HSE06 gives WMoAuAl5 (Pmm2) (remark: without LO-TO splitting) a top optical phonon of 409 cm-1.
r²SCAN+rVV10 gives NiAg$_{5}$In$_{4}$ (C2/m, monoclinic) a volume of 20.2 Å³/atom.
LAK gives Mg$_{3}$Y$_{4}$Ga (P4/mmm, tetragonal) (+4.5% equibiaxial strain in (001)) a density of states within about 0.2 eV of the Fermi level of 0.855 states/eV per atom.
MACE-MPA-0 (machine-learned potential) predicts that Ti$_{2}$PtAl$_{3}$ (P6$_{3}$/mmc, hexagonal) (remark: without LO-TO splitting) has a top optical phonon of 434 cm-1.
r²SCAN gives CoNi4Cu3 (P2/m) a net moment of 0.48 μB/atom.
PET-MAD-S 1.6+D3(BJ) (machine-learned potential) gives BiSF (P6$_{3}$mc, hexagonal) a shear modulus (Hill average) of 20.90 GPa, a Young's modulus (Hill average) of 55.44 GPa, an elastic constant C11 of 108.6 GPa, an elastic constant C12 of 46.78 GPa, an elastic constant C13 of 36.11 GPa and an elastic constant C33 of 55.94 GPa.
rev-vdW-DF2 gives TaWNb$_{2}$Si$_{4}$P$_{4}$ (I4mm, tetragonal) a calculated band gap of 0.00 eV.
BLYP predicts that Ru2Ni3PtAl6 (P4/mmm) has a density of states within about 0.4 eV of the Fermi level of 0.372 states/eV per atom.
r²SCAN predicts that anticotunnite lithium oxide (external pressure of 8 GPa) has a volume of 7.0 Å³/atom. Experimentally, Li2O (Fm-3m) at ambient pressure has a volume of 8.18 Å³/atom (diffraction).
LDA gives AgLiMnAsTe$_{4}$ (I-4, tetragonal) a density of states within about 0.2 eV of the Fermi level of 0.245 states/eV per atom, a spin polarisation near the Fermi level of 42.66 % and a largest spin moment on one atom of 3.874 μB.
PET-OMat-S (machine-learned potential) gives Nb$_{4}$Mo$_{2}$Si$_{3}$Ge (Cm, monoclinic) a bulk modulus of 194 GPa.
r²SCAN gives C4H8N10O8 (P-1) (+3% biaxial strain in the (001) plane, other dimensions held) (remark: doubtful) a hole mass (harmonic mean over directions) of 8.036 m_e.
r²SCAN predicts that hexagonal iron germanide (uniaxially strained by +2.4% along [11-20], zero transverse strain) (remark: doubtful) has an energy relative to the unstrained cell of 6.082 meV/atom and a uniaxial stress, positive in tension of 5.311 GPa.
HSE06 gives Al3B3N3SbP2 (P31m) a calculated smallest direct gap of 1.329 eV and a median energy of the optical transitions of 6.738 eV.
r²SCAN predicts that ZnSb2O6 (C2/m) (at 5 GPa) has a volume of 11.7 Å³/atom. Experimentally, ZnSb2O6 (P42/mnm) at ambient pressure has a volume of 11.19 Å³/atom (diffraction).
PBEsol+DMFT gives C$_{11}$H$_{15}$CuCl$_{2}$N$_{2}$O$_{2}$ (P1, triclinic) (external pressure of 4 GPa) a calculated band gap of 0.40 eV.
r²SCAN+D3(BJ) predicts that Hf$_{2}$Zr$_{2}$S$_{7}$Se (P3m1, trigonal) (uniaxial [0001] strain of +2%) has a mean electron mass of 0.68 m_e.
PBEsol gives MgBi$_{2}$O$_{6}$ (Cmmm, orthorhombic) a volume of 13.0 Å³/atom.
HSE06 predicts that Al$_{7}$P$_{6}$Sb (Cm, monoclinic) (external pressure of 0.5 GPa) has a calculated band gap of 1.19 eV.
PBEsol gives PbHg$_{2}$SSe$_{2}$ (P3m1, trigonal) a density of states within about 0.2 eV of the Fermi level of 0.177 states/eV per atom.
r²SCAN gives Ca$_{2}$MnS$_{3}$ (P-3m1, trigonal) (remark: not the ground state) a net moment of 0.83 μB/atom.
rev-vdW-DF2 gives platinum sesquisulfide (R-3m, rhombohedral) (external pressure of 3 GPa) a volume of 17.0 Å³/atom.
HSE06 predicts that RbYIn2Br6 (R3) (-0.8% biaxial strain in the (10-10) plane) has a volume of 40.8 Å³/atom.
SevenNet-0 (machine-learned potential) gives SrIrPd (Imma, orthorhombic) (remark: without LO-TO splitting) a top optical phonon of 175 cm-1.